DFT results

CrNbO₄ (space group Pbcn) was studied in r²SCAN+U, where its rate of change of the band gap with pressure equals -0.8 meV/GPa, its computed hydrostatic deformation potential of the gap (dE_g/dlnV) equals 0.20 eV, its computed V(∂Eg^dir/∂V) equals 0.21 eV, its logarithmic derivative of the magnetic moment with respect to volume equals 0.25 and its bulk modulus equals 244 GPa. As measured, CrNbO4 (alloy, P42/mnm) has a bulk modulus of 180 GPa.
Within r²SCAN, defect chalcopyrite HgAl₂Se₄ is found to have a rate of change of the band gap with pressure of 63.2 meV/GPa, a computed hydrostatic deformation potential of the gap (dE_g/dlnV) of -2.41 eV, a computed V(∂Eg^dir/∂V) of -2.41 eV and a bulk modulus of 38.2 GPa. In experiments on it, the bulk modulus is 66 GPa (defect chalcopyrite).
Rb3Ca2BiO6 (space group C2/m) was studied in r²SCAN, where its rate of change of the band gap with pressure equals 55.8 meV/GPa, its computed hydrostatic deformation potential of the gap (dE_g/dlnV) equals -4.11 eV, its computed V(∂Eg^dir/∂V) equals -3.65 eV and its bulk modulus equals 73.6 GPa.
SeO₂ (space group P2₁2₁2₁) was studied in r²SCAN+rVV10, where its rate of change of the band gap with pressure equals 16.1 meV/GPa, its computed hydrostatic deformation potential of the gap (dE_g/dlnV) equals -0.37 eV, its computed V(∂Eg^dir/∂V) equals -0.36 eV and its bulk modulus equals 23.2 GPa.